At the GGA-PBEsol level, K2TlVSe4 (I-42m) (-2% uniaxial strain parallel to [001]) (remark: without LO-TO splitting) shows a highest optical phonon frequency at Γ of 375 1/cm.
According to MACE-MPA-0 (machine-learned potential), Ni2B (P-62m) has an incompressibility of 233 GPa. In the lab, Ni2B (I4/mcm) shows a bulk modulus of 236.8 GPa (powder, high-pressure X-ray diffraction).